DFT results

[DFT (PBE)] ZrSiO4 [P21], on the lattice of GeSiO4: computed Eg = 5.07 eV [experiment: unstrained ZrSiO4 (phase not stated): band gap = 6.5 eV]
[r2SCAN meta-GGA] In3GaO6 [R3], -1% equibiaxial strain in (0001): computed Eg = 2.10 eV
[DFT (PBE)] Ga2PAs [P3m1]: computed Eg = 0.91 eV [experiment: Ga2PAs (alloy, F-43m): band gap = 2.0 eV (300 K)]
[DFT-LDA] LaGaO3 [Pm-3m]: computed Eg = 3.35 eV [experiment: LaGaO3 (Pnma): band gap = 4.4 eV]
[vdW-DF] HfPt2Se6 [P-3m1], uniaxial strain ∥ [1-100]: -1%: computed Eg = 0.00 eV
[DFT-LDA] SnPbZrHfO6 [Imm2]: computed Eg = 1.51 eV
[DFT (PBEsol)] K6MnTe4 [P63mc], ferromagnetic order: computed Eg = 1.34 eV
[DFT (PBEsol)] InAlPAs [Pmm2]: computed Eg = 0.83 eV
[DFT (PBEsol)] BaSrHf2O6 [P4/mmm], +1.2% shear strain between [110] and [001]: computed Eg = 3.56 eV
[PBE0@PBE] Mg2ZnO3 [Immm], +3% equibiaxial strain in (001): computed Eg = 5.17 eV
[DFT (PBE)] NbVW2S4Se4 [P-6m2]: computed Eg = 0.00 eV
[HSE06@PBE] AlAsO4 [P3121]: computed Eg = 5.69 eV
[HSEsol] PbSb2O6-type CaSb2O6 [P-31m], +2.4% biaxial strain in the (10-10) plane, other dimensions held: computed Eg = 4.19 eV [experiment: unstrained CaSb2O6 (layered structure, P-31m): band gap = 3.6 eV]
[DFT (PBEsol)] BaSrTi2O6 [P4/mmm], uniaxial strain ∥ [001]: +0.5%: computed Eg = 1.72 eV [experiment: Ba0.5Sr0.5TiO3 (alloy, Pm-3m): optical gap = 3.96 eV (film)]
[GW (G₀W₀@LDA)] w-BN: computed Eg = 7.06 eV [experiment: BN (hexagonal, P63/mmc): band gap = 6.4 eV (approximate)]
[DFT (PBE)] ReMoO6 [Cmmm], -1.5% equibiaxial strain in (100): computed Eg = 0.00 eV